First-principles data

ScAlGa in Imma, #74 was studied in PET-OMAD-S (machine-learned potential), where its atomic volume equals 17.2 Å3/atom. Ga₂Al₄AsP₂Sb₃ in Pm, #6 was studied in PET-OMat-S (machine-learned potential), where its atomic volume equals 25.7 Å3/atom. 4H-tin(IV) sulfide was studied in PBEsol+D3, where its atomic volume equals 21.9 Å3/atom. In2Te2S in Cm was studied in DFT-LDA, where its atomic volume equals 30.4 Å3/atom. Within PET-MAD-S 1.6 (machine-learned potential), Nb12Al2GaSn in Fm-3 is found to have an atomic volume of 17.8 Å3/atom. Cd₄Te₃Se in P4̄3m, #215 was studied in PBE+D3(BJ), where its atomic volume equals 33.5 Å3/atom. Within GGA-PBE, CdZnAl₃GaO₈ in P1̄, #2 is found to have an atomic volume of 10.6 Å3/atom. TiVO₄ in Cm, #8 was studied in PET-OMat-S (machine-learned potential), where its atomic volume equals 12.1 Å3/atom. Sc₂In in P6₃/mmc, #194 was studied in MACE-MPA-0 (machine-learned potential), where its atomic volume equals 23.3 Å3/atom. Pb2ZrTiO6 in P4mm was studied in MACE-MPA-0 (machine-learned potential), where its atomic volume equals 14.7 Å3/atom. Sc₂Pb in P6₃/mmc, #194 was studied in SevenNet-0 (machine-learned potential), where its atomic volume equals 23.9 Å3/atom. beta-germanium(IV) nitride in P6₃/m, #176 was studied in PET-MAD-S 1.6 (machine-learned potential), where its atomic volume equals 12.3 Å3/atom. Within GGA-PBEsol, Sn₄AsP₃ in Pm3̄m, #221 is found to have an atomic volume of 21.6 Å3/atom. Within DFT-LDA, cubic spinel cadmium indium oxide is found to have an atomic volume of 13.6 Å3/atom. In the lab, CdIn2O4 (Fd-3m) shows a volume of 13.75 Å³/atom (diffraction). Ge8SnSi in Cm was studied in PET-MAD-S 1.6 (machine-learned potential), where its atomic volume equals 23.7 Å3/atom. Within PET-OMat-S (machine-learned potential), VWSi4 in Cmmm is found to have an atomic volume of 13.3 Å3/atom. Hf2CN in R-3m was studied in DFT-LDA, where its atomic volume equals 11.5 Å3/atom. TiWRh₂ in P4/mmm, #123 was studied in GGA-PBEsol, where its atomic volume equals 14.4 Å3/atom. Within GGA-PBEsol, SnGeO₄ in Cmmm, #65 is found to have an atomic volume of 10.8 Å3/atom. Within r²SCAN, InAl₂GaO₆ in R3, #146 is found to have an atomic volume of 9.7 Å3/atom. Mg₄Sn₂SiGeN₈ in P1, #1 was studied in GGA-PBEsol, where its atomic volume equals 12.5 Å3/atom. BiSbSe₃ in C2/m, #12 was studied in PBE+D3(BJ), where its atomic volume equals 27.1 Å3/atom. YIn₂AlO₆ in R3, #146 was studied in SevenNet-0 (machine-learned potential), where its atomic volume equals 12.5 Å3/atom. Within GGA-PBEsol, Sc₃InN₄ in C2/m, #12 is found to have an atomic volume of 11.6 Å3/atom.